{"compound": "Tl3VS4", "space_group": "I-43m", "experiment": "volume 26.41 Å³/atom (diffraction)", "method": "vdW-DF2", "volume [Å³/atom]": 30.7}
{"compound": "GdScO3", "space_group": "Pnma", "experiment": "volume 12.47 Å³/atom (diffraction)", "method": "r²SCANh", "volume [Å³/atom]": 12.5}